Simulation summary

At the r²SCAN level, monoclinic Ca3Au2Ge4 (C2/m) shows a N_3d(EF) of Ca in states/(eV·Ca atom) of 0.37, a N_5d(EF) of Au in states/(eV·Au atom) of 0.097, a N_4s(EF) of Ge in states/(eV·Ge atom) of 0.026 and a N_4p(EF) of Ge in states/(eV·Ge atom) of 0.46.
According to r²SCAN, CsSn (I41/acd) has a dE_g/dP of -157 meV/GPa, a calculated band-gap deformation potential dE_g/d ln V of 1.85 eV, a calculated derivative of the smallest direct gap with respect to ln V of 1.85 eV and a K of 11.8 GPa.
At the r²SCAN level, cubic GaF3 (Im-3) shows a volume of 12 Å³ per atom. When GaF3 (R-3c) is measured, the volume is 11.77 Å³/atom (293 K, diffraction).
According to r²SCAN, tetragonal La2Nb2O5Se2 (I4/mmm) has a shear modulus G of 51.4 GPa, a Young's modulus of 133 GPa, a Poisson ratio of 0.30, a D_calc of 5.89 g/cm3, a K of 104 GPa and a universal anisotropy factor AU of 1.1.